Ag2ZnSnTe4 (I-4) | SevenNet-l3i5 (machine-learned potential) | lowest optical phonon frequency at Γ (imaginary shown as negative): 26.35 cm⁻¹
trigonal SiS$_{2}$ (P3$_{2}$21, #154), at 3 GPa | DFT (PBEsol) (remark: without LO-TO splitting) | highest optical phonon frequency at Γ: 548 cm⁻¹ [experimental value: SiS2 (bulk chain structure of edge-sharing tetrahedra, Ibam) at ambient pressure: highest zone-centre phonon = 630 cm⁻¹ (Raman)]
monoclinic AlRhRu$_{2}$ (P2/m, #10) | DFT (r2SCAN) | mean distance between the aluminum site and the 12 closest atoms: 2.684 Å
rhombohedral SnSi$_{3}$CGe$_{3}$ (R3m, #160) | DFT (PBEsol) | formation energy: 0.2 eV/atom
trigonal Sn$_{2}$Pb$_{3}$MgSe$_{6}$ (P3m1, #156), +5.4% shear strain between [11-20] and [1-100] | DFT (r2SCAN) (remark: without LO-TO splitting) | highest optical phonon frequency at Γ: 251 cm⁻¹
rhombohedral Sn$_{3}$TiS$_{7}$Se (R3m, #160) | DFT (PBEsol) | formation energy: -0.6 eV/atom
cubic TaHf$_{3}$As (Pm-3m, #221) | SOGGA | mean atomic volume: 22 Å³ per atom
orthorhombic RuNbZr$_{2}$N$_{4}$ (Pmm2, #25) | DFT (PBEsol) | Debye temperature (elastic): 448.4 K